Computed values

Compound  Space group  System  Theory  Remark  Result  lab value
Hf1 N2 Ta1  P-6m2  -  GGA-PBE  -  density of states N(E) averaged over approximately E<sub>F</sub> ± 0.2 eV 0.331 states/eV per atom; average electron speed at the Fermi level 4.841 10⁵ m/s  -
NaCl-type SnSb  -  -  RPBE  -  density of states N(E) averaged over approximately E<sub>F</sub> ± 0.2 eV 0.486 states/eV per atom; average electron speed at the Fermi level 12.82 10⁵ m/s  -
Si4 V1 W1  Cmmm  -  r²SCAN  -  density of states N(E) averaged over approximately E<sub>F</sub> ± 0.2 eV 0.303 states/eV per atom; modulus of rigidity (Hill average) 176.2 GPa; polycrystalline Young's modulus (Hill) 412.9 GPa; free-carrier plasma energy averaged over all directions 3.869 eV; directionally averaged resistivity–mean free path product 16.98 10⁻¹⁶ Ω m²; ν<sub>VRH</sub> 0.172  -
Au1 Ge1 Sc1  P6<sub>3</sub>mc  ε<sub>biax</sub> = +1% in the (0001) plane  DFT-LDA  doubtful  density of states N(E) averaged over approximately E<sub>F</sub> ± 0.2 eV 0.191 states/eV per atom  -
alpha-Ti  P63/mmc  -  r²SCAN  -  density of states N(E) averaged over approximately E<sub>F</sub> ± 0.2 eV 0.902 states/eV per atom; average electron speed at the Fermi level 3.017 10⁵ m/s; free-carrier plasma energy averaged over all directions 3.902 eV; bare in-plane plasma frequency ω<sub>p</sub>,ab 3.836 eV; c-axis Drude plasma frequency 4.030 eV; directionally averaged resistivity–mean free path product 12.07 10⁻¹⁶ Ω m²  plasma energy = 2.52 eV (Drude fit by eye to infrared optical constants)
N1 Ru1 W1  P4/nmm  at the lattice parameters of TaRuN  revTPSS  -  density of states N(E) averaged over approximately E<sub>F</sub> ± 0.2 eV 0.794 states/eV per atom  -
LaZn5  P6/mmm  -  r²SCAN  -  density of states N(E) averaged over approximately E<sub>F</sub> ± 0.2 eV 0.359 states/eV per atom  -
Al1 Mo1 Ta1 W1  F-43m  -  GGA-PBE  -  density of states N(E) averaged over approximately E<sub>F</sub> ± 0.2 eV 1.043 states/eV per atom; average electron speed at the Fermi level 3.632 10⁵ m/s  -
L12 Ni<sub>3</sub>Ge  -  at the lattice parameters of Ni<sub>3</sub>Si  DFT-LDA  doubtful: the average over energy may be far from the value at the Fermi level itself, and can even change the other way  density of states N(E) averaged over approximately E<sub>F</sub> ± 0.2 eV 0.514 states/eV per atom; average electron speed at the Fermi level 1.574 10⁵ m/s  -
MAX-phase Ti<sub>2</sub>GaC  -  -  GGA-PBE  -  density of states N(E) averaged over approximately E<sub>F</sub> ± 0.2 eV 0.345 states/eV per atom  -
ZrMoSi2  R-3m  -  r²SCAN  -  density of states N(E) averaged over approximately E<sub>F</sub> ± 0.2 eV 0.572 states/eV per atom; average electron speed at the Fermi level 3.701 10⁵ m/s; modulus of rigidity (Hill average) 53.44 GPa; polycrystalline Young's modulus (Hill) 142.8 GPa; stiffness matrix element C11 223.1 GPa; stiffness matrix element C12 93.17 GPa  -
HfRuPdSi2  I-4m2  -  r²SCAN  -  density of states N(E) averaged over approximately E<sub>F</sub> ± 0.2 eV 0.366 states/eV per atom  -
B2 RuAl  Pm-3m  -  GGA-PBEsol  -  density of states N(E) averaged over approximately E<sub>F</sub> ± 0.2 eV 0.767 states/eV per atom; average electron speed at the Fermi level 5.719 10⁵ m/s; free-carrier plasma energy averaged over all directions 7.842 eV; directionally averaged resistivity–mean free path product 5.553 10⁻¹⁶ Ω m²  -
rock-salt ScAs  Fm-3m  -  GGA-PBEsol  -  density of states N(E) averaged over approximately E<sub>F</sub> ± 0.2 eV 0.138 states/eV per atom; free-carrier plasma energy averaged over all directions 3.159 eV; directionally averaged resistivity–mean free path product 36.82 10⁻¹⁶ Ω m²  -
ordered Zr<sub>0.5</sub>Hf<sub>0.5</sub>C  P4/mmm  -  DFT-LDA  -  density of states N(E) averaged over approximately E<sub>F</sub> ± 0.2 eV 0.143 states/eV per atom  -
cubic NbC  -  ε<sub>biax</sub> = -0.8% in the (001) plane  revPBE  -  density of states N(E) averaged over approximately E<sub>F</sub> ± 0.2 eV 0.368 states/eV per atom; average electron speed at the Fermi level 8.047 10⁵ m/s; strain energy 3.327 meV per atom; average in-plane stress (σ<sub>xx</sub> + σ<sub>yy</sub>)/2 (tensile > 0) -5.745 GPa  -